{"formula": "zinc telluride (ZnTe)", "xc": "HSEsol", "calculated band-gap energy [eV]": 2.10, "lab value": "band gap = 2.3 eV (300 K)"}
{"formula": "tetragonal CuAuMg₄", "sg": "No. 97", "xc": "r2SCAN", "electrical resistivity at 300 K [micro-ohm cm]": 5.9}
{"formula": "cubic SnZrBa₂O₆", "sg": "No. 225", "xc": "PET-OMAD-S (machine-learned potential)", "volume [A^3/atom]": 14.3}
{"formula": "tetragonal BiIn₂Pt₄Ti₄Sb", "sg": "No. 82", "xc": "DD-r2SCANH+SOC", "calculated band-gap energy [eV]": 1.06}
{"formula": "GeAs2S4", "sg": "R-3m", "xc": "rVV10", "formation energy per atom [eV/atom]": -0.25}
{"formula": "monoclinic MgLiNaCl₄", "sg": "No. 10", "xc": "r2SCAN+D3(BJ)", "static dielectric constant": 5.9}
{"formula": "orthorhombic Nb₂Ta₂AsN₃", "sg": "No. 25", "case": "-0.8% biaxial strain in the (001) plane", "xc": "MACE-MPA-0 (machine-learned potential)", "remark": "doubtful: it relaxed to a cell whose proportions differ from the given one's by over 8%; without LO-TO splitting", "highest optical phonon frequency at Γ [cm⁻¹]": 449}
{"formula": "trigonal thallium(I) sulfide (Tl₂S)", "sg": "No. 164", "case": "on the lattice of Tl2Se", "xc": "PBEsol", "remark": "without LO-TO splitting", "highest optical phonon frequency at Γ [cm⁻¹]": 141}
{"formula": "YMgLaAg", "sg": "F-43m", "xc": "PBEsol", "volume [A^3/atom]": 26.5}
{"formula": "trigonal Zn₂Cu₂Ca₃P₄", "sg": "No. 164", "xc": "WC", "min. optical phonon freq. at Γ (imag. as negative) [cm⁻¹]": 74.05}
{"formula": "InB3N2As2", "sg": "P3m1", "xc": "HSE06", "remark": "without LO-TO splitting", "highest optical phonon frequency at Γ [cm⁻¹]": 980}
{"formula": "rhombohedral VAlCl₆", "sg": "No. 148", "xc": "HSE06", "calculated band-gap energy [eV]": 2.55}
{"formula": "trigonal Cr₂ZrSiC₄", "sg": "No. 156", "xc": "HSE06", "bulk modulus [GPa]": 201}
{"formula": "hexagonal SrHSI", "sg": "No. 186", "xc": "r2SCAN", "remark": "without LO-TO splitting", "highest optical phonon frequency at Γ [cm⁻¹]": 2693}
{"formula": "tetragonal CuNiLa₂C", "sg": "No. 123", "xc": "HISS", "calculated band-gap energy [eV]": 0.00}
{"formula": "2H-tungsten diselenide", "xc": "r2SCAN+rVV10", "volume [A^3/atom]": 20.7, "lab value": "volume = 20.26 Å³/atom (diffraction)"}